{"formula": "rhombohedral ordered Ga0.25Al0.75As", "sg": "R3m, rhombohedral", "case": "tin incorporated on the aluminum sublattice (SnAl) (site 4 of 6), 1 of 18 replaced", "xc": "r2SCAN meta-GGA", "lattice constant a [Å]": 4.034, "cell parameter along the c axis [Å]": 78.79, "average bond length at the dopant site (4 nearest neighbors) [Å]": 2.662, "volumetric strain based on volume per atom [%]": 1.257}
{"formula": "hexagonal BiSnPt2", "sg": "P-6m2, hexagonal", "xc": "r2SCAN meta-GGA", "lattice constant a [Å]": 4.256, "cell parameter along the c axis [Å]": 5.512, "calculated density [g/cm³]": 13.79, "mean nearest-neighbor separation [Å]": 2.757, "minimum interatomic distance [Å]": 2.697}
{"formula": "orthorhombic NbLa3O7", "sg": "C222_1, orthorhombic", "xc": "r2SCAN meta-GGA", "lattice constant a [Å]": 7.773, "b-axis lattice constant [Å]": 11.05, "cell parameter along the c axis [Å]": 7.825}
{"formula": "cubic Co7Ti4Ge6", "sg": "Im-3m, cubic", "case": "antimony incorporated on the cobalt sublattice (SbCo) (6-fold site), 1 of 14 replaced", "xc": "r2SCAN meta-GGA", "lattice constant a [Å]": 7.791, "average bond length at the dopant site (6 nearest neighbors) [Å]": 2.614, "volumetric strain based on volume per atom [%]": 8.051}
{"formula": "tetragonal Ni2CaSiAs", "sg": "I4mm, tetragonal", "case": "gallium incorporated on the arsenic sublattice (GaAs), 1 of 5 replaced", "xc": "r2SCAN meta-GGA", "lattice constant a [Å]": 4.002, "cell parameter along the c axis [Å]": 9.785, "average bond length at the dopant site (5 nearest neighbors) [Å]": 2.432, "volumetric strain based on volume per atom [%]": 0.600}
{"formula": "Ba4SbTe2Br", "sg": "I4/mmm", "xc": "HSE06 hybrid DFT", "lattice constant a [Å]": 6.989, "cell parameter along the c axis [Å]": 14.13, "calculated density [g/cm³]": 4.840, "mean nearest-neighbor separation [Å]": 3.453, "minimum interatomic distance [Å]": 3.382}
{"formula": "TaSi2", "sg": "P3112", "case": "Ru substituting for Si, 1 in 18", "xc": "r2SCAN meta-GGA", "lattice constant a [Å]": 4.777, "cell parameter along the c axis [Å]": 6.613, "average bond length at the dopant site (14 nearest neighbors) [Å]": 2.837, "volumetric strain based on volume per atom [%]": 0.860}
{"formula": "UFe2P2", "sg": "P4/nmm", "case": "Mn substituting for Fe (4-fold site), 12.5% Mn", "xc": "DFT (PBEsol)", "lattice constant a [Å]": 3.878, "cell parameter along the c axis [Å]": 8.758, "average bond length at the dopant site (4 nearest neighbors) [Å]": 2.261, "volumetric strain based on volume per atom [%]": 0.210}
{"formula": "tetragonal IrCs3O4", "sg": "I4/mmm, tetragonal", "xc": "r2SCAN meta-GGA", "lattice constant a [Å]": 6.824, "cell parameter along the c axis [Å]": 7.861}
{"formula": "perovskite IrSrO3", "xc": "r2SCAN meta-GGA", "lattice constant a [Å]": 5.608, "b-axis lattice constant [Å]": 7.866, "cell parameter along the c axis [Å]": 5.566, "calculated density [g/cm³]": 8.868, "mean nearest-neighbor separation [Å]": 2.099, "minimum interatomic distance [Å]": 2.013, "experiment": "a = 5.57 Å (on the paper's own axes)"}
{"formula": "KAs2", "sg": "C2/m", "case": "Cs substituting for K, 1 in 12", "xc": "r2SCAN meta-GGA", "lattice constant a [Å]": 13.22, "b-axis lattice constant [Å]": 3.654, "cell parameter along the c axis [Å]": 9.028, "average bond length at the dopant site (10 nearest neighbors) [Å]": 3.632, "volumetric strain based on volume per atom [%]": 1.735}
{"formula": "tetragonal Ga2ZnTi5", "sg": "I4/mmm, tetragonal", "xc": "r2SCAN meta-GGA", "lattice constant a [Å]": 3.998, "cell parameter along the c axis [Å]": 15.80, "calculated density [g/cm³]": 5.838, "mean nearest-neighbor separation [Å]": 2.787, "minimum interatomic distance [Å]": 2.774}
{"formula": "scheelite-type YVO4", "sg": "I41/a", "case": "La substituting for Y, 1 in 4", "xc": "r2SCAN meta-GGA", "lattice constant a [Å]": 5.071, "cell parameter along the c axis [Å]": 11.39, "average bond length at the dopant site (8 nearest neighbors) [Å]": 2.476, "volumetric strain based on volume per atom [%]": 3.442}
{"formula": "InAl5As3Sb3", "sg": "P3m1", "case": "S substituting for Sb (site 3 of 3), 1 in 9", "xc": "r2SCAN meta-GGA", "lattice constant a [Å]": 4.215, "cell parameter along the c axis [Å]": 20.69, "average bond length at the dopant site (4 nearest neighbors) [Å]": 2.479, "volumetric strain based on volume per atom [%]": -1.616}
{"formula": "Au4In3Sn3Sb2", "sg": "Cm", "xc": "DFT (PBEsol)", "lattice constant a [Å]": 8.132, "b-axis lattice constant [Å]": 4.695, "cell parameter along the c axis [Å]": 15.65}
{"formula": "cubic AuScBa2O6", "sg": "Fm-3m, cubic", "case": "sulfur incorporated on the oxygen sublattice (SO), 1 of 24 replaced", "xc": "r2SCAN meta-GGA", "lattice constant a [Å]": 8.276, "average bond length at the dopant site (2 nearest neighbors) [Å]": 2.284, "volumetric strain based on volume per atom [%]": 3.217}